First-principles data

Task: estimate the GGA-PBEsol result for BeGeN2 [I-42d] (-0.8% biaxial strain in the (100) plane).
Answer: volume 9.2 Å³/atom

Task: estimate the r²SCAN result for Y4GaPS2 [P2/m].
Answer: volume 22.8 Å³/atom

Q: What does BEEF-vdW give for As2 Ga2 In1 P1 [I4̄m2]?
A: The volume is 24.9 Å³/atom.

Q: What does GGA-PBEsol give for Cu1 Li1 Na2 O2 [I4/mmm]?
A: The volume is 13.9 Å³/atom.

Q: What does GGA-PBEsol give for Al2 Ba1 Se2 Te2 [Cccm] (-1% uniaxial strain along [100])?
A: The volume is 31.2 Å³/atom.

Q: What does r²SCAN give for GaAlPSb [Pmc21]?
A: The volume is 24.5 Å³/atom.

Task: estimate the HSE result for Ag2 Ga1 S1 Sc1 Se3 [P1].
Answer: volume 25.6 Å³/atom

Task: estimate the MACE-MPA-0 (machine-learned potential) result for Pt5 Ru1 [Cmmm].
Answer: volume 15.3 Å³/atom

Q: What does HSE give for C3 Ge1 Pb2 Si1 Sn1 [P1]?
A: The volume is 17.8 Å³/atom.

Q: What does PET-OMat-S (machine-learned potential) give for GaAl3N4 [P-43m] (at 10 GPa)?
A: The volume is 10.4 Å³/atom.

Q: What does GGA-PBEsol give for Au2 Li2 O4 Pb1 Sn1 [C2]?
A: The volume is 15.4 Å³/atom.

Task: estimate the r²SCAN result for Cu1 Rh2 Zn3 [Cmmm].
Answer: volume 13.1 Å³/atom

Task: estimate the r²SCAN result for Nb1 Ti1 Zn2 [P4/mmm].
Answer: volume 15.5 Å³/atom

Q: What does HISS give for Ba3SrCu4Sb4 [C2/m]?
A: The volume is 28.6 Å³/atom.

Q: What does GGA-PBEsol give for B4 Ni3 W1 [Cm]?
A: The volume is 8.7 Å³/atom.

Task: estimate the PET-OMAD-S (machine-learned potential) result for Cr1 Ta1 [Pm3̄m].
Answer: volume 14.3 Å³/atom

Q: What does MACE-MPA-0 (machine-learned potential) give for ZnZr2Sn [I4/mmm]?
A: The volume is 20.4 Å³/atom.

In experiments on unstrained SiC (P63mc), the volume is 10.34 Å³/atom (diffraction).
Q: What does GFN1-xTB (tight binding) give for 2H-SiC [P63mc] (-4.5% uniaxial strain along [0001])?
A: The volume is 11.0 Å³/atom.

Task: estimate the HSE12 result for Al1 Ga2 Ni2 [P3̄m1] (+1% biaxial strain in the (0001) plane).
Answer: volume 13.7 Å³/atom

Task: estimate the PET-OMAD-S (machine-learned potential) result for Sc2 Se1 Te2 [Cc].
Answer: volume 27.3 Å³/atom

Task: estimate the rev-vdW-DF2 result for Co3Al [Fm-3m].
Answer: volume 11.1 Å³/atom

As measured, unstrained Ti2Pd (I4/mmm) has a volume of 16.00 Å³/atom (diffraction).
Q: What does r2SCAN+D3(BJ) give for C11b Ti₂Pd (-4.5% biaxial strain in the (100) plane)?
A: The volume is 15.0 Å³/atom.

Experiment gives unstrained Sn (Fd-3m) a volume of 34.19 Å³/atom (diffraction).
Q: What does optB88-vdW give for alpha-tin [Fd3̄m] (+1% biaxial strain in the (111) plane)?
A: The volume is 37.1 Å³/atom.

Task: estimate the SOGGA result for BaRh3Al2 [P6/mmm].
Answer: volume 17.7 Å³/atom